P2Te3 [C2/m] | rev-vdW-DF2 (remark: doubtful: it relaxed to a cell whose proportions differ from the given one's by over 8%) | ΔHf 0.1 eV/atom
YbPt2 [Fd-3m, #227] | r²SCAN (remark: doubtful: two programs disagree under PBEsol) | ΔHf -1.3 eV/atom
Cs2BaSn2Te4 [C2/m, #12] | HSE | ΔHf -1.0 eV/atom
W4N3 [Cmmm, #65] | PET-MAD-S 1.6 (machine-learned potential) | ΔHf -0.2 eV/atom
NCl [F-43m] | r2SCAN+rVV10 | ΔHf 2.7 eV/atom
CoNiPd2 [P-6m2, #187] | DFT-LDA (remark: doubtful: it includes the strain energy of another functional's geometry) | ΔHf 0.1 eV/atom
RuInF6 [R-3m, #166] | r²SCAN (remark: not the ground state) | ΔHf -2.0 eV/atom
Ba2Al7Sn [P-4m2] | optPBE-vdW | ΔHf -0.3 eV/atom
ZnScPdNi [F-43m] | r²SCAN | ΔHf -0.6 eV/atom
TaCo4Al5 [P4/mmm, #123] | r2SCAN+rVV10 | ΔHf -0.5 eV/atom
CaMgTi4O8 [Amm2, #38] | DFT-LDA (remark: doubtful: it includes the strain energy of another functional's geometry) | ΔHf -3.3 eV/atom
W2TiMoS8 [P3m1] | SCAN+rVV10 (remark: doubtful: it includes the strain energy of another functional's geometry) | ΔHf -1.0 eV/atom
BiTe [P4/mmm] | optB86b-vdW (remark: doubtful: it includes the strain energy of another functional's geometry) | ΔHf -0.1 eV/atom [experiment: BiTe (P-3m1): formation enthalpy -34 kJ/mol (298 K, EMF of concentration cells)]
B2 NpTe | MS1 | ΔHf -0.3 eV/atom
K2SrPbGe2O7 [P3] | LAK | ΔHf -2.0 eV/atom
Cs2TiI6 double perovskite | N12 | ΔHf -1.1 eV/atom